According to Boltzmann transport at a constant relaxation time (r²SCAN's bands fitted to HSE06's, with spin-orbit coupling), Bi4Te3Se3 [R3m] (temperature: 600, bands: hse06, doping: 19) has a thermopower at n = 10¹⁹ cm⁻³ and T = 600 K within the constant scattering time approximation of -108 μV K⁻¹, a transport effective mass at an electron density of 10¹⁹ cm⁻³ and 600 K of 0.44 mₑ, a N_v*K* (n-type, 10¹⁹ cm⁻³, 600 K) of 1.0, a maximum n-type power factor at 600 K (τ = 10 fs) of 9.9 μW/(cm K²), a peak thermoelectric power factor (PF) for electrons along the most favorable axis at 600 K with a constant relaxation time of 10 fs of 18.7 μW/(cm K²) and a peak σS² along the most favorable axis relative to σS² along the least favorable axis at equal n-type doping (600 K) of 1.1.
At the r²SCAN+U level, cobaltous fluoride [P4₂/mnm] (remark: without scattering by spins) shows a lattice thermal conductivity along the a axis at 300 K from the Boltzmann transport equation with r2SCAN+U of 8.56 W/mK, a b-axis κ_L at 300 K from the phonon BTE with r2SCAN+U of 8.56 W/mK, a κ_L along c at 300 K (r2SCAN+U, phonon BTE) of 14.15 W/mK, a largest principal value of the r2SCAN+U BTE lattice thermal conductivity tensor at 300 K of 14.15 W/mK and an orientation-averaged κ_ph at 300 K with all elements monoisotopic (Boltzmann transport, r2SCAN with a Hubbard U correction) of 10.42 W/mK.
At the r²SCAN+rVV10 level, GaCaGeH [P3m1] shows a bulk modulus B of 59 GPa.
According to r²SCAN, SnAu₂Ag₃ [Fddd] has a net magnetization of 0.0 μB per atom.
According to r²SCAN, a trigonal Cr₅S₆(21̄1̄2) slab has a specific surface energy of 0.8 J/m².
At the r²SCAN+rVV10 level, Rb2Mg2Te3 [C2/c] shows a ρ of 3.82 g cm⁻³, a decomposition energy ΔE_d (compound minus competing phases) of 21 meV atom⁻¹ and an energy of cohesion of 3.01 eV/atom.
At the r²SCAN level, a CrNb₄Si₃(100) slab [I4/mcm] shows a work function Φ of 4.4 eV.
At the PBEsol, with HSE06's band energies level, hafnium(IV) sulfide [P3̄m1] (carriers: holes) (remark: not converged) shows a μ_p along the axis of maximum hole mobility, from full matrix elements of 38 cm² V⁻¹ s⁻¹ and a basal-plane hole mobility (tetragonal, trigonal or hexagonal crystal) of 38 cm² V⁻¹ s⁻¹.
According to r²SCAN+DMFT at 600 K with U = 7.4 eV and a fixed double counting, Fe₅B₃ [I4/mcm] (u: 7.4, double counting: fixed, bands: r2scan, kelvin: 600) has a resistivity change with the assumed scattering rate scaled by 0.1 of 11 % and a κ_el (DMFT, PM phase, T = 600 K) of 16.2 W/mK.
According to a photodiode's simulation (drift-diffusion, with HSE06's gap and AMSET on r²SCAN's bands), TbLiSe₂ [R3̄m] (remark: for evenly absorbed light, since the calculation absorbs none) has a saturation current density J_sat of 4542.1 A/cm².
According to AMSET, without screening, in r²SCAN with spin-orbit coupling, InRbTe₂ [I4/mcm] (temperature: 900, carriers: electrons, doping: 19) has a μ_e (AMSET, 900 K) of 18 cm² V⁻¹ s⁻¹, a Seebeck coefficient calculated with AMSET at 900 K and an electron concentration of 10¹⁹ cm⁻³ of -360 μV K⁻¹ and an AMSET power factor at 900 K and optimal electron doping of 8.4 μW/(cm K²).
According to r²SCAN+U, SnMnF₄ [P1̄] has a calculated min. direct gap of 3.43 eV.
According to Boltzmann equation in r²SCAN, with Cu's mass set to 39.3, chalcopyrite CuBSe2 [I-42d] (temperature: 300, mass of: Cu, mass: 39.3) has a relative coherence contribution to the lattice thermal conductivity at 300 K (BTE, r2SCAN, one element's mass changed) of 2.00 %, a Γ_4ph/Γ_total of heat-carrying phonons at 300 K (r2SCAN, BTE, mass of one element changed) of 7.0 %, a phonon mean free path at 50% cumulative lattice thermal conductivity at 300 K (BTE, r2SCAN, one element's mass changed) of 80.6 nm, a r2SCAN phonon thermal conductivity in the a direction at 300 K from Boltzmann transport theory with one element's mass artificially altered of 10.11 W/mK, a κ_l,b (300 K, BTE, r2SCAN, mass substitution on one element) of 10.11 W/mK and a lattice thermal conductivity along the c axis at 300 K (BTE, r2SCAN, one element's mass modified) of 10.99 W/mK.
According to r²SCANh, zinc telluride has a calculated band gap of 2.3 eV. Experimentally, it has a band gap of 2.26 eV (cubic, 300 K).
At the r²SCAN level, Zn₃Rh₂ [P4/m] shows a bulk modulus B of 168 GPa.
At the r²SCAN+rVV10 level, CdZn3S4 [I-42m] (temperature: 300) shows a largest principal value of the r2SCAN BTE lattice thermal conductivity tensor at 300 K of 14.25 W/mK, a r2SCAN-BTE orientationally averaged lattice thermal conductivity at 300 K in the isotopically pure limit of 14.25 W/mK, a relative weight of four-phonon processes in the scattering of heat-conducting phonons at 300 K (r2SCAN Boltzmann transport) of 19.7 %, a MFP below which phonons contribute 50% of κ_lat at 300 K (r²SCAN, BTE) of 204.0 nm, an a-axis lattice thermal conductivity at 300 K (r2SCAN, phonon BTE) of 14.25 W/mK and a phonon thermal conductivity along b at 300 K from r²SCAN Boltzmann transport calculations of 14.25 W/mK.
At the r²SCAN, from the Fermi surface level, Al₄Ag₈Sr [I4/mmm] shows a mean plasma frequency of 4.77 eV.
At the r²SCANh level, rock-salt BaTe [Fm-3m] shows a calculated min. direct gap of 2.87 eV and a ρ of 5.00 g cm⁻³. Measurements on it find a density of 5.13 g/cm³ (298 K).
At the HSE06, with r²SCAN's spin-orbit correction level, Ba₂TeF₂ [P3̄m1] (wavelength: 193, thickness: 2000, diameter: 80, bias: 5, gap: HSE06, bands: semilocal) shows a calculated photodiode band gap of 2.81 eV.
According to HSE06, Ba2AmTiO6 [P4/mmm] has a calculated min. direct gap of 2.57 eV.
At the HSEsol level, barium squarate [I4/mcm] shows a calculated band gap of 4.1 eV.
According to r²SCAN, D022-Ga₃Ti has an atomic volume of 15 Å3/atom. Experiment gives it a volume of 15.75 Å³/atom (diffraction).
According to r²SCAN, a HgBeSi₂Sb₄(211) slab [I4̄] has a specific surface energy of 0.5 J/m².
According to r²SCAN+rVV10, a NiZr₂As(111) slab [P2₁/m] (NM calculation) has a work function Φ of 3.9 eV.